{"compound": "(100) tetragonal Zr2Sn surface", "space_group": "P4/nmm", "system": "6.1 Å thin film", "method": "r²SCAN+rVV10", "surface energy σ [J/m²]": 2.0}
{"compound": "Ti5Si", "space_group": "R32", "system": "(10-10) surface, 4.3 Å film", "method": "BEEF-vdW", "work function φ [eV]": 4.0}
{"compound": "tetragonal Hf2CuAs4", "space_group": "P-4m2", "system": "neutral As-on-Cu antisite defect, 28-site supercell", "method": "r2SCAN meta-GGA", "average nearest-neighbor outward relaxation at the defect site [Å]": 0.148, "maximum host-atom displacement Δr_max [Å]": 0.174}
{"compound": "InGa3N2Sb2", "space_group": "Cm", "system": "(010) surface, 7.6 Å film", "method": "GGA-PBEsol", "electron affinity χ [eV]": 4.1}
{"compound": "MnP-type PtGe", "space_group": "Pnma", "system": "(110) surface, 9.4 Å film", "method": "HSE03", "remark": "doubtful: it includes the strain energy of another functional's geometry", "surface energy σ [J/m²]": 1.3}
{"compound": "(110) tetragonal Ir4CoAl5 surface", "space_group": "P4/mmm", "system": "8.4 Å thin film", "method": "r2SCAN meta-GGA", "calculated electronic band gap [eV]": 0.0}
{"compound": "orthorhombic LaFeO3", "space_group": "Imma", "system": "neutral Fe-on-La antisite defect, 40-site supercell", "method": "r2SCAN meta-GGA", "average nearest-neighbor outward relaxation at the defect site [Å]": -0.065, "maximum host-atom displacement Δr_max [Å]": 0.603}
{"compound": "PdNiAu2Sn4", "space_group": "P2/m", "system": "Al substituting for Sn (6-fold site), 1 in 16", "method": "GGA-PBEsol", "substitution energy [eV]": -0.1}
{"compound": "(010) orthorhombic Co6Ga5Al surface", "space_group": "Cmmm", "system": "12.0 Å thin film", "method": "GGA-PBEsol", "surface energy σ [J/m²]": 1.7}
{"compound": "tetragonal SrFeB", "space_group": "P4/nmm", "system": "Ca incorporated on the Sr sublattice, substituted fraction x = 1/8", "method": "GGA-PBEsol", "electronic density of states near the Fermi level (within about 0.4 eV) [states/eV per atom]": 0.794, "DOS spin polarization near E_F [%]": -29.33, "net spin magnetic moment per cell [μ_B]": 6.591, "max. atomic spin moment m_s [μ_B]": 0.740}
{"compound": "tetragonal Mg4Ag3In", "space_group": "P4/mmm", "system": "Tl incorporated on the In sublattice, substituted fraction x = 1/4", "method": "r2SCAN meta-GGA", "electronic density of states near the Fermi level (within about 0.4 eV) [states/eV per atom]": 0.256}
{"compound": "tetragonal Cs3MnI5", "space_group": "I4/mcm", "method": "GGA-PBEsol", "calculated largest spacing between adjacent energy levels near the Fermi level [eV]": 2.141, "calculated E_gap (HOMO-LUMO) [eV]": 2.141}
{"compound": "Ga2TeSe", "space_group": "C2/m", "system": "sheet, 2 layers", "expt.": "GaTe0.5Se0.5 (alloy, monoclinic, C2/m): band gap 1.8 eV (nanostructure, photoluminescence)", "method": "r²SCAN+D3(BJ)", "calculated minimum direct band gap [eV]": 1.509}
{"compound": "TaMoS2Se2", "system": "N incorporated on the S sublattice (next to 2 Mo and 1 Ta) in a sheet, substituted fraction x = 1/12", "method": "GGA-PBEsol", "remark": "doubtful: the cell isn't fully relaxed", "work function φ [eV]": 5.8}
{"compound": "rhombohedral LuGaB2O6", "space_group": "R-3", "system": "N incorporated on the O sublattice, 16.7% N doping", "method": "HSE06 hybrid DFT", "calculated largest spacing between adjacent energy levels near the Fermi level [eV]": 2.814, "calculated E_gap (HOMO-LUMO) [eV]": 2.814, "net spin magnetic moment per cell [μ_B]": 1, "max. atomic spin moment m_s [μ_B]": 0.507}
{"compound": "tetragonal Ba8Sb5Te", "space_group": "I-4", "system": "neutral interstitial N, 28-site supercell", "method": "HSEsol", "electronic density of states near the Fermi level (within about 0.4 eV) [states/eV per atom]": 0.552}